At the DFT (PBEsol) level, InBiO4 (space group Cmmm) shows a formation energy per atom of -1.2 eV per atom.

According to RS-DDH, Sc2SnSiO7 (space group Cm) has a calculated energy gap of 6.9 eV.

According to DFT (LDA), Au2AgCoIn2 (space group C2) (remark: not the ground state; doubtful) has a mean atomic volume of 17 A^3/atom.

At the DD-r2SCANH level, ordered Ga0.5Al0.5SbS3 (space group R3m) shows a calculated energy gap of 1.1 eV.

According to PET-OMAD-S+D3(BJ) (machine-learned potential), ordered In0.75Ga0.25P0.75As0.25 (space group Pm) (remark: without LO-TO splitting) has a highest-frequency Γ mode without LO–TO splitting of 355 cm⁻¹.

At the r2SCAN+rVV10 level, Hf6Mn3NiIr2 (space group Immm) shows a formation energy per atom of -0.5 eV per atom.

According to DFT (r2SCAN), WAlO4 (space group Cmmm) (-4.5% uniaxial strain along [001]) has a calculated energy gap of 0.0 eV.

According to DFT (r2SCAN), CaScTaPt2 (space group I-4m2) has a density of 10.11 g/cm³, an average distance from each atom to its closest neighbor of 2.788 Å, a lattice parameter a of 4.520 Å, a c-axis length of 10.55 Å and a ⟨d⟩ from the Pt site to its 5 NNs of 2.621 Å.

At the PET-MAD-S 1.6 (machine-learned potential) level, ordered HgSn0.5Ge0.5AsP (space group C2) shows a mean atomic volume of 25 A^3/atom.

According to r2SCAN+D3(BJ)-ATM, SrCaAlNbO6 (space group F-43m) has a formation energy per atom of -3.3 eV per atom.

At the DFT (PBEsol) level, ordered Cd0.6Zn0.4Te (space group R3m) (-1.5% [11-20] uniaxial strain) (remark: without LO-TO splitting) shows a highest-frequency Γ mode without LO–TO splitting of 187 cm⁻¹.

According to DFT (r2SCAN), Mn2CdHgS3Se (space group Pm) (on the lattice of Zn2CdHgS3Se) has a min. optical phonon freq. at Γ (imag. as negative) of 14.24 cm⁻¹.

At the SevenNet-0 (machine-learned potential) level, KGeO6I (space group P312) shows a formation energy per atom of -1.1 eV per atom.

According to DFT (r2SCAN), ordered Zr0.75Hf0.25Si (space group Pm) has a resistivity ρ at 300 K of 20 μΩ cm.

According to TASK, K2LiSb (space group R3m) has a CBM effective mass of 0.30 m0.

According to DFT (r2SCAN), AuB4 (space group R-3m) has a mean atomic volume of 9 A^3/atom.

At the DFT (r2SCAN) level, TaZr3Ti2N6 (space group P-3m1) shows a formation energy per atom of -1.8 eV per atom.

According to MACE-MPA-0 (machine-learned potential), BaCu2 (space group P6/mmm) has a min. optical phonon freq. at Γ (imag. as negative) of 95.01 cm⁻¹.

At the DFT (r2SCAN) level, V2Co3 (space group I4/mmm) shows a formation energy per atom of 0.0 eV per atom.

At the MACE-MPA-0 (machine-learned potential) level, NiSn (space group P6/mmm) shows a mean atomic volume of 17 A^3/atom. Experiment gives NiSn (P63/mmc) a volume of 18.18 Å³/atom (diffraction).

At the PBEsol+D3 level, CaCd2Ga2N4 (space group Cm) (on the lattice of CaMg2Ga2N4) shows a calculated minimum direct band gap of 0.679 eV.

According to DFT (r2SCAN), SrAu2Al2 (space group I4/mmm) has a 300 K lattice-scattering resistivity in the basal plane of 13.39 μΩ cm, a c-axis ρ_e-ph at 300 K of 28.04 μΩ cm, an EPC constant λ of 0.504 and an electron mean free path at 300 K of 7.688 nm.

According to PET-OMat-S (machine-learned potential), MgLaNi2Bi2 (space group P-3m1) has a formation energy per atom of -0.4 eV per atom.

According to r2SCAN+D3(BJ), BiSb3S4Te2 (space group Cm) (-1% uniaxial strain along [010]) has a maximum first-shell bond length around bismuth of 2.909 Å and a mean transverse strain ε_trans of 0.317 %.

According to MACE-MPA-0 (machine-learned potential), Na3PS4 (space group Pmn21) (with the lattice vectors of Ag3PS4) has a min. optical phonon freq. at Γ (imag. as negative) of 52.45 cm⁻¹.

According to hybrid DFT (HSE06), CaPt2GaSi (space group I4mm) has a min. optical phonon freq. at Γ (imag. as negative) of 82.99 cm⁻¹.

At the DFT (PBEsol) level, BaIrRhC2 (space group I-4m2) (remark: doubtful) shows a bulk resistivity × MFP, c direction of 24.10 10⁻¹⁶ Ω m².

According to MS-B86bl, ordered Sc2P0.5As0.5Bi (space group P2/m) (under 0.5 GPa pressure) has an average DOS within approximately ±0.2 eV of the Fermi level of 0.243 states/eV per atom.

According to DFT (r2SCAN), BaAu2SiTe3Se (space group P1) (-1.6% [100] uniaxial strain) has a mean atomic volume of 32 A^3/atom.

At the DFT (r2SCAN) level, RuO2 (space group Pa-3) shows a formation energy per atom of -1.1 eV per atom. Experiment gives RuO2 (P42/mnm) a formation enthalpy of -305 kJ/mol, or -1.054 eV/atom.

At the hybrid DFT (HSE06) level, Nb3Au2 (space group I4/mmm) (+3% uniaxial strain along [100], other dimensions held) shows an average DOS within approximately ±0.2 eV of the Fermi level of 0.527 states/eV per atom, a strain-induced change in total energy of 12.77 meV per atom and a uniaxial stress (+ tensile, − compressive) of 7.457 GPa.

According to HSEsol, Ni9CuAg2 (space group C2/m) (remark: doubtful: the cell isn't fully relaxed) has an average DOS within approximately ±0.4 eV of the Fermi level of 0.220 states/eV per atom, a near-E_F spin polarization of 0.88 %, a largest local spin magnetic moment μ_spin of 1.087 Bohr magnetons and a Ni3Cu–Ni3Ag mixing energy (R-3m endmembers as reference) of -4.559 meV per atom.